First-principles data

| compound | symmetry | method | volume [Å³/atom] | observed |
|---|---|---|---|---|
| CrB-type ZrSi | - | PBE | 18 | volume 17.49 Å³/atom (diffraction) |
| tetragonal HfO2 | P4_2/nmc | MACE-MPA-0 (machine-learned potential) | 11 | HfO2 (P21/c): volume 11.53 Å³/atom (diffraction) |
| monoclinic NbWS4 | Cm | LDA | 17 | - |
| monoclinic MgScIn5HfO12 | C2 | PBE | 15 | - |
| monoclinic SnGeSTe | Cm | PET-MAD-S 1.6 (machine-learned potential) | 28 | - |
| hexagonal-diamond Ge | P6_3/mmc | revPBE | 24 | Ge (Fd-3m): volume 22.64 Å³/atom (298 K, diffraction) |
| orthorhombic Pd2Pt4Ge3 | Amm2 | PBE | 16 | - |
| As4P3Br3 | Cm | PET-MAD-S 1.6+D3(BJ) (machine-learned potential) | 26 | - |